DFT results

crystal & symmetry & case & theory & remark & result & lab value \\
\hline
yellow-phase cesium lead iodide & - & - & AM05 & - & heat of formation -1.0 eV per atom & formation enthalpy -1.117 eV/atom (solution calorimetry in DMSO) \\
tungsten oxytetrachloride & I4, No. 79 & - & revPBE+D3 & D3 may have made this false & heat of formation -1.3 eV per atom & formation enthalpy -671 kJ/mol (298 K) \\
Ti5Si3 & P63/mcm & - & r²SCAN & - & volume 15 Å³ per atom & volume 15.57 Å³/atom (diffraction) \\
CuSe3Br & Pmna & - & r²SCANh & - & elastic tensor component C$_{33}$ 50.2 GPa; elastic tensor component C$_{44}$ 14.5 GPa; elastic tensor component C$_{66}$ 6.8 GPa & - \\
nickel oxide & Fm$\bar{3}$m, No. 225 & - & PBE+D3 & D3 may have made this false; without LO-TO splitting & highest-frequency Γ mode without LO–TO splitting 345 cm^-1 & highest zone-centre phonon 399 cm⁻¹ (at room temperature, by infrared reflectivity, on a single crystal) \\
chalcopyrite ZnSnP2 & I-42d & - & r²SCAN, corrected for spin-orbit coupling & - & heat of formation -0.3 eV per atom & formation enthalpy -86.6 kJ/mol, or -0.224 eV/atom \\
Os$_{4}$CeP$_{12}$ & Im$\bar{3}$, No. 204 & - & vdW-DF3-opt2 & - & magnetic moment 0.0 μ_B/atom & - \\
wurtzite zinc oxide & P6$_{3}$mc, No. 186 & - & revPBE & of the electrons alone, at long wavelengths & n 2.27; optical birefringence 0.0155 & refractive index 2.02 (hexagonal, anisotropic), size of the birefringence 0.016 (zincite, at 589 nm, natural crystal, 99.63% ZnO) \\
distorted-rutile niobium dioxide & I4$_{1}$/a, No. 88 & - & GGA-PBEsol & - & volume 12 Å³ per atom & volume 11.72 Å³/atom (diffraction) \\
tetragonal rubidium dihydrogen phosphate & - & - & optB88-vdW & - & volume 13 Å³ per atom & RbH2PO4 (Fdd2): volume 13.04 Å³/atom (diffraction) \\
cubic Laves phase lanthanum dialuminide & Fd$\bar{3}$m, No. 227 & - & revPBE & - & elastic tensor component C$_{33}$ 134 GPa; elastic tensor component C$_{44}$ 40.8 GPa; elastic tensor component C$_{66}$ 40.8 GPa & - \\
antifluorite lithium oxide & - & - & r²SCAN & - & elastic tensor component C$_{33}$ 219 GPa; elastic tensor component C$_{44}$ 63.7 GPa; elastic tensor component C$_{66}$ 63.7 GPa & C44 59 GPa (300 K, inelastic neutron scattering) \\
D03 trimanganese silicide & - & - & BEEF-vdW, with its ensemble's spread & - & heat of formation -0.3 eV per atom & formation enthalpy -25.6 kcal/mol, or -0.278 eV/atom (298 K) \\
perovskite potassium magnesium fluoride & - & - & PBE0 & - & static relative permittivity 7 & static permittivity 5.39 (single crystal, infrared reflectivity at room temperature) \\
c-silicon & - & - & HSEsol & - & elastic tensor component C$_{33}$ 171 GPa; elastic tensor component C$_{44}$ 81.2 GPa; elastic tensor component C$_{66}$ 81.2 GPa & C33 165.7 GPa (single crystal, literature standard; sample axes, axes 1 and 2 not cube axes), C44 79.5 GPa (single crystal) \\
lithium metaborate & P2$_{1}$/c, No. 14 & - & rVV10 & - & volume 9 Å³ per atom & volume 9.26 Å³/atom (diffraction) \\
K2EuGeSe5 & P21/c & - & GGA-PBEsol & - & volume 28 Å³ per atom & volume 29.22 Å³/atom (167 K, diffraction) \\
Re$_{2}$P & Pnma, No. 62 & - & r²SCAN+D4 & - & compression modulus 323 GPa & bulk modulus 304 GPa (powder) \\
α-tungsten monoboride & - & - & rev-vdW-DF2 & - & rigidity modulus μ of the isotropic aggregate 203 GPa; isotropic Young's modulus 511 GPa; ν (polycrystalline) 0.257; elastic tensor component C$_{11}$ 564 GPa; elastic tensor component C$_{12}$ 243 GPa; elastic tensor component C$_{13}$ 238 GPa & WB (β, orthorhombic Bf CrB-type, Cmcm): Young's modulus 608 GPa \\
rutile NiF2 & P42/mnm & - & AM05 & - & rigidity modulus μ of the isotropic aggregate 42.5 GPa; isotropic Young's modulus 114 GPa; ν (polycrystalline) 0.339; elastic tensor component C$_{11}$ 142 GPa; elastic tensor component C$_{12}$ 106 GPa; elastic tensor component C$_{13}$ 92.5 GPa & shear modulus 45.9 GPa, Poisson's ratio 0.331 (rutile, 300 K, Hill average from single-crystal elastic constants, ultrasonic pulse), C11 145 GPa (300 K, ultrasonic pulse superposition), C12 110.4 GPa (300 K, ultrasonic pulse superposition), C13 90.9 GPa (300 K, ultrasonic pulse superposition) \\
γ-titanium aluminide & - & - & BLYP & - & magnetic moment 0.0 μ_B/atom & - \\
dicalcium magnesium disilicate & P$\bar{4}$2$_{1}$m, No. 113 & r2SCAN-D4 optimized structure & r²SCAN & - & high-frequency relative permittivity 2.76 & - \\
hauerite (MnS2) & Pa-3 & - & vdW-DF-cx & - & heat of formation -0.6 eV per atom & formation enthalpy -223.8 kJ/mol (hauserite, 298.15 K) \\
Ga2Sn2S5 & Pna21 & - & HSE & - & theoretical energy gap 2.4 eV & Ga2Sn2S5 (orthorhombic): band gap 2.14 eV \\
spherocobaltite (cobalt carbonate) & - & - & r²SCAN+D4 & - & compression modulus 139 GPa & bulk modulus 125 GPa (calcite structure, powder, 300 K, high-pressure energy-dispersive XRD) \\
cubic Laves phase yttrium dialuminide & - & - & PBE+D3 & - & rigidity modulus μ of the isotropic aggregate 67.6 GPa; isotropic Young's modulus 161 GPa; ν (polycrystalline) 0.189; elastic tensor component C$_{11}$ 188 GPa; elastic tensor component C$_{12}$ 35.2 GPa; elastic tensor component C$_{13}$ 35.2 GPa & C11 171 GPa \\
B1 chromium nitride & - & - & revPBE+D3 & - & rigidity modulus μ of the isotropic aggregate 164 GPa; isotropic Young's modulus 406 GPa; ν (polycrystalline) 0.242 & Young's modulus 400 GPa (298 K); CrN (Fm-3m): Poisson's ratio 0.22 (film) \\
elpasolite cesium silver bismuth bromide & - & - & DFT-LDA & - & heat of formation -1.1 eV per atom & - \\
In$_{3}$Gd & Pm$\bar{3}$m, No. 221 & - & RPBE & - & unit-cell parameter a 4.737 Å & a = 4.61 Å (AuCu3 type, X-ray diffraction) \\
barium sulfate & Pnma, No. 62 & - & vdW-DF3-opt2 & - & unit-cell parameter a 8.864 Å; lattice parameter b 5.428 Å; lattice parameter c 7.144 Å & a = 8.881 Å (synchrotron powder XRD, on the paper's own axes) \\
niobium pentaiodide & P$\bar{1}$, No. 2 & - & r²SCAN & - & unit-cell parameter a 7.260 Å; lattice parameter b 7.856 Å; lattice parameter c 10.586 Å; angle between the b and c axes 109.25 deg; crystallographic angle β 91.04 deg; unit cell angle ∠(a, b) 116.15 deg & a = 7.591, b = 10.322, c = 6.977 Å (X-ray diffraction, on the paper's own axes) \\
beryllium aluminate & Pnma, No. 62 & with r2SCAN cell and atomic positions & QSGW with the vertex & - & theoretical lowest direct bandgap 11.02 eV & band gap 9.0 eV (approximate value) \\